Simulation summary

formula; space group; system; functional; remark; result; lab value
NiCo2Fe3; Cmmm; -; PBE; -; magnetic moment per atom 2.05 Bohr magnetons per atom; -
cubic CoGe; -; -; r²SCAN; -; ΔE_f -0.04 eV atom⁻¹; -
1T-HfS2; P-3m1; isolated sheet, 3 layers thick; LAK; -; CBM depth below vacuum 5.10 eV; -
NiCoGeSi; Pmm2; -; LDA; -; "density of electronic states g(E) within roughly 0.2 eV on either side of the Fermi level 0.509 states/eV per atom; Fermi-surface average of v_F 3.266 10⁵ m/s"; -
SnZnO3; C2/m; (100) surface plane, film 18.9 angstroms in thickness; RPBE; doubtful: it includes the strain energy of another functional's geometry; surface energy γ 0.46 J m-2; -
PtS2; P-3m1; sheet, 1 layer; LDA; -; CBM depth below vacuum 4.50 eV; -
AlIn2AsSb2; P3m1; -; LDA+SOC; -; density of electronic states g(E) within roughly 0.4 eV on either side of the Fermi level 0.070 states/eV per atom; -
Cu2CdTiS4; I-42m; (100) surface, 8.2 Å film; r²SCAN; doubtful: it includes the strain energy of another functional's geometry; surface energy γ 0.88 J m-2; -
WSTe; P6_3mc; isolated sheet, 3 layers thick; MACE-MPA-0+D3(BJ) (machine-learned potential); -; cleavage energy E_cl 0.72 J m-2; -
PdSe2; Pa-3; (100) surface plane, film 9.3 angstroms in thickness; PBEsol; -; work function Φ 4.82 eV; PdSe2 (puckered pentagonal layered, Pbca): work function = 4.88 eV (film, 20 layers, Kelvin probe force microscopy)
Ga2PAs; Pm; neutral P vacancy (site 2 of 3), 24-atom cell; r²SCAN; -; "mean outward NN displacement Δr around the defect -0.079 Å; maximum host-atom displacement 0.317 Å"; -
PbTlI3; Cmcm; (110) surface plane, film 17.5 angstroms in thickness; r2SCAN+rVV10; -; ionization potential (IP) 6.21 eV; -
MoWS4; C2/m; isolated sheet, 2 layers thick; PBE+D3(BJ); -; CBM depth below vacuum 4.09 eV; -
PbCdTe2; R-3m; Cl substituting for Te, 1 in 14; r²SCAN; doubtful: it includes the strain energy of another functional's geometry; substitution energy E_sub -1.10 eV; -
PtCo; -; (110) surface slab, approximately 11 Å thick; WC; -; "density of electronic states g(E) within roughly 0.2 eV on either side of the Fermi level 1.262 states/eV per atom; maximum local spin moment 2.013 μB"; -
Nb2TaHf3N6; P3m1; -; PBEsol; -; density of electronic states g(E) within roughly 0.4 eV on either side of the Fermi level 0.306 states/eV per atom; -
Ge2Se3S; P1; -; PBE; doubtful; directionally averaged hole effective mass (harmonic mean) 3.088 m₀; -
KNaTe; Pnma; -; HSE06@PBE; -; computed minimum vertical band gap 2.764 eV; -
nickeline (NiAs); P6_3/mmc; (10-10) surface plane, film 6.3 angstroms in thickness; PBE; -; density of electronic states g(E) within roughly 0.2 eV on either side of the Fermi level 0.877 states/eV per atom; -
SnSiO4; P2; substitutional N impurity at the O site (NO) (site 2 of 6), 8.33% N substitution; PBE; doubtful; maximum local spin moment 0.541 μB; -
AlGaIn2O6; P-6m2; substitutional Mg impurity at the In site (MgIn), 25% Mg substitution; PBE; doubtful: a missing or small moment may come from starting with too little spin, or none; "total magnetic moment per cell 0.000 μB; maximum local spin moment 0.000 μB"; -
ScInF6; R-3; (10-10) surface, 8.1 Å film; PBE; doubtful: it includes the strain energy of another functional's geometry; surface energy γ 0.86 J m-2; -
ZrHf3Cu2; Cm; -; PBEsol; -; V/N 18.4 Å³ per atom; -
Al2GaSb2As; Imm2; (100) surface plane, film 4.3 angstroms in thickness; r²SCAN; -; surface energy γ 0.52 J m-2; -